rVV10 predicts that CdYb<sub>2</sub>S<sub>4</sub> thiospinel has a μ<sub>spin</sub>(Yb) of 0.52 Bohr magnetons.

r2SCAN gives melilite-type MgCa<sub>2</sub>Si<sub>2</sub>O<sub>7</sub> (remark: of the electrons alone, at long wavelengths) a n<sub>max</sub> − n<sub>min</sub> of 0.00887. In experiments on it, the size of the birefringence is 0.008 (åkermanite).

SCAN predicts that Be [P63/mmc] (remark: the same as without the splitting, since it has no polar mode) has a highest Γ-point phonon frequency including LO-TO splitting of 692 cm⁻¹.

HSE06+D3 predicts that V<sub>4</sub>KO<sub>10</sub> [Cmcm] has a net magnetization of 0.01 μ_B/atom.

rVV10 predicts that ZnDyCsTe<sub>3</sub> [Cmcm] has a unit-cell edge length a of 4.450 Å, a lattice parameter b of 16.699 Å and a c of 11.761 Å. In experiments on it, a = 4.384, b = 16.709, c = 11.619 Å (153 K, diffraction, on the paper's own axes).

r²SCAN+rVV10, corrected for spin-orbit coupling gives Bi2Ga4O9 [Pbam] a formation energy from the elements of -1.84 eV atom⁻¹.

HSE06 gives tetragonal Ru<sub>2</sub>Ge<sub>3</sub> a unit-cell edge length a of 5.706 Å and a c of 9.230 Å. In experiments on it, a = 5.709 Å (tetragonal Ru2Si3 type, x-ray diffraction).

PBE predicts that WTe2 [Pmn21] (remark: without LO-TO splitting) has a highest Γ-point phonon frequency of 234 cm⁻¹.

revPBE gives PdTe<sub>2</sub> [P-3m1] a cell volume per atom of 25.9 Å^3/atom. Experimentally, it has a volume of 23.90 Å³/atom (113 K, diffraction).

AM05 predicts that rock-salt MgS [Fm-3m] has a unit-cell edge length a of 5.193 Å. As measured, MgS (Fm-3m) has a = 5.19 Å (NaCl, 298 K).

HSE06+D3 predicts that zinc-blende CuCl [F-43m] has a unit-cell edge length a of 5.351 Å. In the lab, CuCl (F-43m) shows a = 5.406 Å (γ, cubic, 298 K).

vdW-DF2 predicts that chalcopyrite AgGaS2 [I-42d] has a G<sub>iso</sub> of 17.5 GPa, an aggregate Young's modulus of 47.0 GPa, a ν (polycrystalline) of 0.342, an elastic modulus C<sub>11</sub> of 67.8 GPa, an elastic modulus C<sub>12</sub> of 42.1 GPa and an elastic modulus C<sub>13</sub> of 41.9 GPa. Experiment gives it a shear modulus of 19 GPa, a Young's modulus of 52 GPa, a Poisson's ratio of 0.37, a C11 of 87.9 GPa (chalcopyrite, Brillouin scattering), a C12 of 58.4 GPa (tetragonal, single crystal, 298 K) and a C13 of 59.2 GPa (chalcopyrite, Brillouin scattering).

HSE06, corrected for spin-orbit coupling gives Na2ZnSn2S6 [Fdd2] a formation energy from the elements of -0.81 eV atom⁻¹.

PBEsol predicts that garnet-type Al<sub>2</sub>Co<sub>3</sub>Si<sub>3</sub>O<sub>12</sub> has a formation energy from the elements of -2.19 eV atom⁻¹.

r²SCAN+rVV10 predicts that Bi<sub>3</sub>CsSe<sub>5</sub> [Pnma] has a formation energy from the elements of -0.68 eV atom⁻¹.

MS2 predicts that ZrRb<sub>2</sub>F<sub>6</sub> [P-3m1] has a cell volume per atom of 17.4 Å^3/atom. When ZrRb2F6 (P-3m1) is measured, the volume is 17.60 Å³/atom (diffraction).